Computed values

BaZrO3 (I4/mcm, #140), applied [100]–[001] shear of +6.75% by evGW@r²SCAN -> onset energy of strong light absorption (abs. coeff. 10/μm) 5.961 eV, reflectivity R(λ = 589 nm) 12.47 %, optical constant n at 589 nm 2.092, k (589 nm) 0.000, optical constant n at 193 nm 2.729, k (193 nm) 0.356
TiAu2Al (P4/mmm, #123) by HSE06 (remark: without LO-TO splitting) -> maximum zone-center phonon frequency (no LO-TO splitting) 263 1/cm
Mg2SnSe4 (I-42m, #121) by HSE06 -> theoretical direct gap E_g,dir 2.782 eV, G_VRH 12.63 GPa, polycrystalline Young's modulus (Hill) 32.61 GPa, c11 35.37 GPa, c12 16.35 GPa, c13 23.89 GPa
CsAl5S8 (C2/m, #12) by HSE06 (remark: doubtful: it includes the strain energy of another functional's geometry) -> formation enthalpy -1.2 eV per atom
Li2SiTeO6 (R3, #146) by r2SCAN -> hole effective mass (harmonic mean over directions) 3.201 m₀, G_VRH 46.87 GPa, polycrystalline Young's modulus (Hill) 121.7 GPa, c11 323.3 GPa, c12 116.2 GPa
FePdMn2N (P4/mmm, #123) by LDA -> total magnetic moment per atom 1.2 μ_B/atom
MoSi2-type Cr2Al by LDA -> electronic density of states near the Fermi level (within about 0.2 eV) 0.864 states/eV per atom, Fermi-surface average of v_F 2.725 10⁵ m/s
CsRbNiC2 (P-6m2) by HISS+SOC -> theoretical band gap E_g 1.9 eV
Hf3CoNi2Si3 (P3m1) by SG4 -> theoretical band gap E_g 0.0 eV
Cr3FeAl4 (P4/mmm, #123) by r²SCAN+rVV10 (remark: not the ground state) -> electronic density of states near the Fermi level (within about 0.2 eV) 0.462 states/eV per atom, spin polarization ratio near the Fermi energy -59.79 %, largest atomic spin magnetic moment 2.820 Bohr magnetons
In4Al3N7 (R3m, #160) by HSE06 -> electron effective mass 0.20 m₀
Al2Se3S2 (Cm, #8), uniaxial strain ∥ [010]: -2% by PET-OMAD-S+D3(BJ) (machine-learned potential) -> elastic strain energy 3.021 meV/atom, axial stress under uniaxial loading (tensile positive) -2.352 GPa
NbTe4 (P4/mcc, #124), uniaxial strain ∥ [001]: +1.5% by PET-OMAD-S+D3(BJ) (machine-learned potential) -> volume 27 Å³/atom; vs measured: unstrained NbTe4 (P4/mcc): volume 28.88 Å³/atom (diffraction)
Cu2Au2In3Sn (Pmm2) by PBEsol -> crystal density 10.73 g/cc, mean distance to the closest neighbouring atom 2.702 Å, a-axis lattice constant 3.587 Å, length of lattice vector b 4.149 Å, unit-cell edge length c 10.23 Å, mean distance d_avg of the 9 nearest atoms from the Cu site 2.731 Å
V3Mo5 (Im-3m, #229) by TM -> electronic density of states near the Fermi level (within about 0.2 eV) 0.548 states/eV per atom
Ge6SnTe8 (R-3, #148), applied [11-20]–[0001] shear of +1.5% by HSE06 -> theoretical direct gap E_g,dir 0.500 eV
NbPt3S3Se5 (P3m1, #156), uniaxial strain ∥ [0001]: +1.5% by HSE06+D3(BJ) -> theoretical band gap E_g 0.0 eV
BaNiPb3 (I4mm, #107), with the lattice vectors of BaPdPb3 by HSE06 -> electronic density of states near the Fermi level (within about 0.2 eV) 0.343 states/eV per atom, G_VRH 19.60 GPa, polycrystalline Young's modulus (Hill) 49.72 GPa, c11 62.92 GPa, c12 25.74 GPa, c13 20.83 GPa
RaAs2O6 (P-31m, #162), uniaxial strain ∥ [1-100]: +2.4% by SOGGA (remark: doubtful) -> hole effective mass (harmonic mean over directions) 2.150 m₀
K2AgAuTe2 (C2/m, #12) by DSH -> theoretical band gap E_g 3.0 eV
Cs2CdGeO4 (I-4, #82) by MACE-MPA-0 (machine-learned potential) -> compression modulus 44 GPa
MnTiF6 (P-1), -3% biaxial strain in the (010) plane by PBEsol (remark: doubtful) -> a-axis lattice constant 5.262 Å, length of lattice vector b 5.243 Å, strain perpendicular to the (010) plane -1.425 %
Cd3Be2S5 (Imm2, #44), with the lattice vectors of Cd3Be2Se5 by PET-OMat-S (machine-learned potential) -> G_VRH 20.84 GPa, polycrystalline Young's modulus (Hill) 50.90 GPa, Poisson's ratio from the Hill-averaged bulk and shear moduli 0.221, polycrystalline longitudinal elastic wave velocity v_l 4.052 km/s, isotropic aggregate V_S 2.425 km/s, Debye temperature from elastic constants 276.4 K
AgSn2Sb (P4/mmm) by BEEF-vdW -> theoretical band gap E_g 0.0 eV
FeOF (P41212, #92) by OFR2 (remark: not the ground state) -> total magnetic moment per atom 1.6 μ_B/atom
Y2AsTe (R-3m, #166) by HSE06 -> softest optical mode frequency at q = 0 (negative if unstable) 121.0 1/cm
LaIrSbO6 (P312, #149), (0001) in-plane biaxial strain of -4.5%, no out-of-plane cell relaxation by PBEsol -> theoretical band gap E_g 0.0 eV
C4Cl6 (C2/m, #12) by LDA -> volume 22 Å³/atom
Co3AuSn6 (R-3m, #166) by PBEsol -> compression modulus 111 GPa
Na2CoF2Cl2 (C2/m), spins parallel by HSE06 -> largest atomic spin magnetic moment 2.708 Bohr magnetons
CrFe3S6 (R-3, #148) by MACE-MPA-0 (machine-learned potential) -> G_VRH 32.22 GPa, polycrystalline Young's modulus (Hill) 77.74 GPa, c11 108.9 GPa, c12 39.84 GPa, c13 18.70 GPa, c33 55.17 GPa
Nb4GaC2As (P-6m2) by PET-OMAD-S (machine-learned potential) -> formation enthalpy -0.7 eV per atom